Calculated properties

vdW-DF-cx gives CaAlF6 (Fm-3m, cubic) (+0.75% [111] uniaxial strain) an average DOS within approximately ±0.2 eV of the Fermi level of 1.419 states/eV per atom, an energy difference ΔE with respect to the unstrained lattice of 0.055 meV/atom and a uniaxial stress (tension positive) of 0.132 GPa. PBEsol gives Ga3GeSe2 (Immm, orthorhombic) an atomic volume of 19.5 Å³ per atom. HSE12+SOC gives Ti6HfNb2In3 (Cmmm, orthorhombic) a computed energy band gap of 0.00 eV. r2SCAN predicts that SiGe3 (Cmcm, orthorhombic) has an E_form of 0.01 eV/atom. r2SCAN+D3(BJ) gives HfTi2Ga3 (P-3m1, trigonal) a computed energy band gap of 0.00 eV. PET-OMat-S (machine-learned potential) predicts that Sr2PdIn3 (Cm) has an incompressibility of 40 GPa. v2-sregTM predicts that cubic BaFeO3 (Pm-3m, cubic) has a magnetization M of 0.73 μB per atom. Measurements on it find a saturation moment per atom of 0.7 μB (cubic perovskite, powder, in a saturating field, magnetisation). r2SCAN gives hcp calcium metal an atomic volume of 43.5 Å³ per atom. Experiment gives Ca (Fm-3m) a volume of 43.93 Å³/atom (298 K, diffraction). r2SCAN predicts that Ti2InGa (P4/mmm, tetragonal) has an E_form of -0.40 eV/atom. r2SCAN gives Hg2Mg2Se3Te (P-4m2, tetragonal) ((100) in-plane biaxial strain of +1.6%) an atomic volume of 29.7 Å³ per atom. WC predicts that La2Cr2O3S2 (I4/mmm) (remark: not the ground state) has a magnetization M of 0.86 μB per atom. HSE03 predicts that AgInS2O8 (C2/m, monoclinic) has a computed energy band gap of 4.21 eV. LDA gives SrSnTeO6 (P312, trigonal) a computed energy band gap of 2.73 eV. PBEsol gives B4PAs2Sb (Pmm2) (-0.5% biaxial strain in the (100) plane) an energy difference ΔE with respect to the unstrained lattice of 0.799 meV/atom and an average in-plane stress (σxx + σyy)/2 (tensile > 0) of -1.760 GPa. BEEF-vdW gives AgTaCl6 (R-3, rhombohedral) (remark: without LO-TO splitting) an ω_max(Γ) of 357 cm-1. r2SCAN gives sodium hexafluoroniobate(V) (Fm-3m, cubic) an atomic volume of 18.0 Å³ per atom. PBEsol gives AsSAt (P21/m, monoclinic) (remark: doubtful) a static dielectric constant ε0 of 98.5. PBEsol predicts that indium orthophosphate (Cmcm, orthorhombic) (cell parameters taken from BiPO4) (remark: doubtful) has an average electronic part of the relative permittivity of 4.122 and an isotropically averaged refractive index n(λ → ∞) of 2.030. In the lab, unstrained InPO4 (orthorhombic, Cmcm) shows a refractive index of 1.618 (middle principal value). r2SCAN gives Al2PAs (P-4m2, tetragonal) (+1.2% [001] uniaxial strain) an atomic volume of 21.7 Å³ per atom. HSE06 predicts that lithium selenogallate (P-4m2, tetragonal) (cell parameters taken from LiGaS2) has a computed direct gap Eg,dir of 2.947 eV. In the lab, LiGaSe2 (Pna21) shows a band gap of 3.66 eV (at 80 K, from the optical absorption edge, on a single crystal). optB88-vdW predicts that Mg3ZrIr4 (Im-3m, cubic) has a computed energy band gap of 0.00 eV. HSE06 gives K2ZrClI3Br2 (Cm, monoclinic) (remark: doubtful: this method may have relaxed the cell to another structure than the given one) an ω_max(Γ) of the simulation cell of 293.0 cm-1. HSE06 predicts that LiNbO3-type MgTiO3 (R3c) has a computed energy band gap of 5.18 eV. Measurements on MgTiO3 (geikielite, R-3) find a band gap of 3.7 eV. HSE06 gives TaTiN2 (P31m, trigonal) an average DOS within approximately ±0.4 eV of the Fermi level of 0.273 states/eV per atom.